formula & method & spin moment at the Co site [μ_B] & spin moment at the Pt site [μ_B] & measured \\
\hline
L12-ordered CoPt$_3$ & revPBE+D3 & 2.06 & 0.11 & ordered moment = 1.64 μB (for Co, polarized neutron diffraction), ordered moment = 0.26 μB (L1_2 ordered, for Pt, bulk, chemically ordered, polarized neutron scattering) \\